Calculated properties

| compound | space group | system | lab value | theory | remark | result |
|---|---|---|---|---|---|---|
| CoAl3 intermetallic | P4/mmm, tetragonal | (001)-plane biaxial strain: +0.8% | - | PET-OMat-S (machine-learned potential) | - | volume per atom 14 Å^3/atom |
| PbGe3 (lead germanide) | P-6m2, hexagonal | - | - | RPBE | - | volume per atom 30 Å^3/atom |
| LaYO3 (lanthanum yttrium oxide) | P3m1, trigonal | uniaxially strained by -1.5% along [1-100] | - | DFT (PBE) | - | E(ε) − E(0) 0.356 meV per atom; applied uniaxial stress (σ > 0 for tension) -0.609 GPa |
| CdTe (cadmium telluride) | - | uniaxially strained by -0.5% along [111] | - | WC | - | E(ε) − E(0) 0.149 meV per atom; applied uniaxial stress (σ > 0 for tension) -0.244 GPa |
| KBBF (KBe2BO3F2) | R32, rhombohedral | (0001)-plane biaxial strain: -1.5% | - | DFT (PBE) | - | low-frequency dielectric constant 5 |
| Au3InSn4 | P-3m1 | -0.75% biaxial strain in the (11-20) plane | - | DFT (PBEsol) | - | length of lattice vector a 4.362 Å; c 23.11 Å; D_calc 10.21 g/cm³; average nearest-neighbor distance 2.826 Å; minimum first-shell coordination distance d_min of Sn 2.787 Å; maximum distance from Sn to its first-shell neighbors 3.530 Å |
| Sn6S5Se | Amm2 | - | - | rev-vdW-DF2 | - | maximum distance from Sn to its first-shell neighbors 2.988 Å |
| TaAs | Fm-3m | - | - | WC | - | DOS near EF (about ±0.2 eV) 0.788 states/eV per atom; average Fermi velocity 6.025 10⁵ m/s; total-energy difference E − E_I41md 556.1 meV per atom |
| Cr4AlS8 (chromium aluminum sulfide) | F-43m, cubic | at the lattice parameters of Mo4AlS8 | - | WC | - | calculated band gap Eg 0.0 eV |
| CoCrO4 (cobalt chromium oxide) | Cmcm, orthorhombic | (010)-plane biaxial strain: +1.6% | - | DFT (PBE) | - | maximum distance from Cr to its first-shell neighbors 1.724 Å; out-of-plane strain normal to (010) -1.278 % |
| Sc3GaO6 (scandium gallium oxide) | R32, rhombohedral | ordered R32 structure with 38% unlike-atom pairs | - | DFT (LDA) | - | calculated band gap Eg 4.2 eV |
| SnSe2 | P-3m1 | on the lattice of PtSe2 | - | PBE+D3(BJ) | - | DOS near EF (about ±0.2 eV) 0.319 states/eV per atom |
| Cd3In2SiO8 | Cm | -1% biaxial strain in the (100) plane | - | MACE-MPA-0 (machine-learned potential) | - | E(ε) − E(0) 1.277 meV per atom; mean in-plane stress σ∥ (positive = tensile) -1.531 GPa |
| rhombohedral K2Sn2O3 | R-3m, rhombohedral | - | volume 21.28 Å³/atom (diffraction) | DFT (LDA) | - | volume per atom 20 Å^3/atom |
| NbS2I2 | - | two-dimensional (2D) nanosheet | - | rSCAN | - | CBM depth below vacuum 4.1 eV |
| Si2GeSn | Pmm2 | +4.5% shear strain between [100] and [001] | - | DFT (r2SCAN) | doubtful: the gap is so narrow that the bands may be crossed or inverted | calculated band gap Eg 0.1 eV |
| Al2NP | P3m1, trigonal | (10-10)-plane biaxial strain: -2.25% | - | DFT (PBE) | - | lowest zone-centre optic mode frequency (negative when imaginary) 141.2 cm^-1 |
| MgZn3S4 | I-42m | - | - | DFT (PBEsol) | - | D_calc 3.611 g/cm³; average nearest-neighbor distance 2.338 Å; length of lattice vector a 5.435 Å; c 10.85 Å; average distance from the S site to its 4 nearest neighbors 2.353 Å |
| Ag4GeCS6 | Cm, monoclinic | - | - | PBE+D3(BJ) | - | calculated band gap Eg 0.6 eV |
| ordered ZrS0.25Se1.75 | - | two-dimensional (2D) nanosheet | - | DFT (PBE) | - | calculated min. direct gap 0.565 eV |
| ordered Cd0.25Zn0.75S0.5Se0.5 | R3m, rhombohedral | (11-20)-plane biaxial strain: +2.4% | - | Stillinger-Weber (force field) | - | E(ε) − E(0) 10.03 meV per atom; mean in-plane stress σ∥ (positive = tensile) 2.890 GPa |
| ordered Cs0.5Rb0.5Cl | P4/mmm, tetragonal | - | - | AM05 | - | volume per atom 34 Å^3/atom |
| altaite (PbTe) | - | - | smallest direct gap 0.32 eV (rocksalt, 300 K, direct) | GW (G₀W₀@LDA) | - | calculated min. direct gap 1.081 eV |
| HfZrCoP (hafnium zirconium cobalt phosphide) | Pm, monoclinic | - | - | DFT (LDA) | - | volume per atom 16 Å^3/atom |